Formula  Symmetry  Method  Result  expt.
CuAu-ordered CuGaS2  P-4m2  HSE06  calculated direct band gap 1.74 eV; density ρ 4.34 g/cm^3; energy relative to the most stable decomposition products 12 meV/atom  CuGaS2 (chalcopyrite, I-42d): band gap 2.43 eV (direct), density 4.38 g/cm³ (298 K)
cubic Ca₃SrO₄  #221  HSE06  calculated direct band gap 5.02 eV; density ρ 3.83 g/cm^3; energy relative to the most stable decomposition products 41 meV/atom  -
Ca3Ga4O9  Cmm2  r2SCAN0  calculated direct band gap 5.63 eV; density ρ 4.29 g/cm^3; energy relative to the most stable decomposition products -3 meV/atom  -
hexagonal actinium nitride  #186  HSE06  calculated direct band gap 1.51 eV  -
orthorhombic AuNaP  #64  r2SCAN+rVV10  calculated direct band gap 0.11 eV  -
rhombohedral CoY₃O₆  #148  HSE06  calculated direct band gap 4.51 eV; calculated energy gap including spin-orbit interaction 4.50 eV  -
orthorhombic TiCuKSe₃  #63  HSE06  calculated direct band gap 0.21 eV  -
monoclinic GaCdAgTe₃  #9  HSE06  calculated direct band gap 1.11 eV  -
LiSbO3  Pnna  HSE06  calculated direct band gap 4.28 eV  -
triclinic WSrN₃  #1  HSE06  calculated direct band gap 2.22 eV  -
beta-niobium oxynitride  -  HSE06  calculated direct band gap 2.81 eV  NbON (P21/c): band gap 2.1 eV (film)
TiMo(PO4)3  R-3  HSE06  calculated direct band gap 1.63 eV  -
ε-indium monoselenide  #187  HSE06  calculated direct band gap 1.15 eV  band gap 1.31 eV (4 K, near-band-edge photoluminescence peak)
La2N2S  C2/m  HSE06  calculated direct band gap 0.69 eV  -
rhombohedral In₂SrN₂  #166  HSE06  calculated direct band gap 1.07 eV  -
rhombohedral InSb₃S₆  #160  HSE06+D3  calculated direct band gap 0.82 eV; density ρ 4.93 g/cm^3; energy relative to the most stable decomposition products 72 meV/atom  -